Simulation summary

- titanium indium selenide Ti3In2Se6 (space group C2/m): GGA-PBEsol V/N 23 Å³ per atom
- lanthanum tantalum niobium oxide La2TaNbO8 (space group C2): SevenNet-0 (machine-learned potential) V/N 14 Å³ per atom
- magnesium manganese fluoride MgMn2F6 (space group R-3): HSE V/N 16 Å³ per atom
- B2 CdTm: PET-OMat-S (machine-learned potential) V/N 25 Å³ per atom; vs expt.: volume 24.21 Å³/atom (diffraction)
- LaIrGe (space group P213): r²SCAN V/N 23 Å³ per atom
- Ge3Hf2Ni4SiTi2 (space group Cm): SevenNet-l3i5 (machine-learned potential) V/N 16 Å³ per atom
- francium potassium hydride FrK2H3 (space group P-3m1): r²SCAN V/N 26 Å³ per atom
- ruthenium iridium oxide RuIrO4 (space group I41md): LDA V/N 10 Å³ per atom
- DyNiSi2 (space group Cmcm): GGA-PBEsol (remark: not the ground state) V/N 16 Å³ per atom
- calcium indium arsenide Ca3In2As4 (space group C2/m): HSE V/N 28 Å³ per atom
- K2NiF4-type Ca2GeO4 (space group I4/mmm): rigid-ion Morse (force field) V/N 12 Å³ per atom; vs expt.: Ca2GeO4 (Pnma): volume 14.46 Å³/atom (295 K, diffraction)
- Ni-Ag-Pd-Sn compound Ni4AgPdSn8 (space group C2/m): r²SCAN V/N 19 Å³ per atom